First-principles data

In experiments on AgBr (face centered cubic, Fm-3m), the static permittivity is 13.1.
Task: estimate the PBE result for AgBr (silver(I) bromide) in F-43m (remark: doubtful).
Answer: static relative permittivity 7.6

Q: What does PET-OMAD-S (machine-learned potential) give for B3N2P in Imm2?
A: The Debye temperature from elastic constants is 1338 K.

Q: What does PBE give for NiSnAs2 in R3m (+2% strain along the [11-20] axis, no transverse cell relaxation)?
A: The near-Fermi-level density of states (DOS, window half-width ≈ 0.2 eV) is 0.653 states/eV per atom, the mean Fermi velocity ⟨v_F⟩ is 4.980 10⁵ m/s, the strain-induced change in total energy is 2.599 meV atom⁻¹ and the uniaxial tensile stress (negative in compression) is 1.731 GPa.

Task: estimate the PBEsol result for CoPtAsI in P3m1.
Answer: magnetization M 0.00 Bohr magnetons per atom

Q: What does PBE+U give for Cs3Mg2MnF9 in P63/mmc?
A: The largest local magnetic moment (spin contribution) is 4.690 μ_B.

Task: estimate the PBE+D3(BJ) result for HfMoCl6 in P312 (P = 3 GPa).
Answer: cell length a 5.772 Å, unit cell dimension c 5.733 Å, ρ 4.890 g/cm^3, mean nearest-neighbour (NN) spacing 2.440 Å and average nearest-neighbor distance at the 6-coordinate Mo site 2.438 Å

In experiments on SiO2 (P42/mnm), the optical gap is 8.75 eV (single crystal, 290 K, optical absorption threshold).
Task: estimate the HSE06@PBE result for SiO2 (silicon dioxide) in R32.
Answer: theoretical E_g^dir 7.384 eV

Task: estimate the rSCAN result for Bi2FeAlSe6 in R3 (remark: doubtful: it includes the strain energy of another functional's geometry).
Answer: enthalpy of formation -0.43 eV/atom

Q: What does PBE give for Sc4In3N7 in C2/m (+2% strain along the [010] axis, no transverse cell relaxation)?
A: The harmonic mean of the directional hole effective masses is 0.465 mₑ, the strain-induced change in total energy is 4.185 meV atom⁻¹ and the uniaxial tensile stress (negative in compression) is 5.299 GPa.

Q: What does WC give for Zr2N2O in I4/mmm (P = 4.5 GPa)?
A: The theoretical E_g^dir is 1.927 eV.

Task: estimate the PBEsol result for Cu3Sb2 in Pn-3m.
Answer: near-Fermi-level density of states (DOS, window half-width ≈ 0.2 eV) 0.584 states/eV per atom

Task: estimate the PBEsol result for CsMgCl3 (cesium magnesium trichloride) in P63/mmc.
Answer: enthalpy of formation -2.04 eV/atom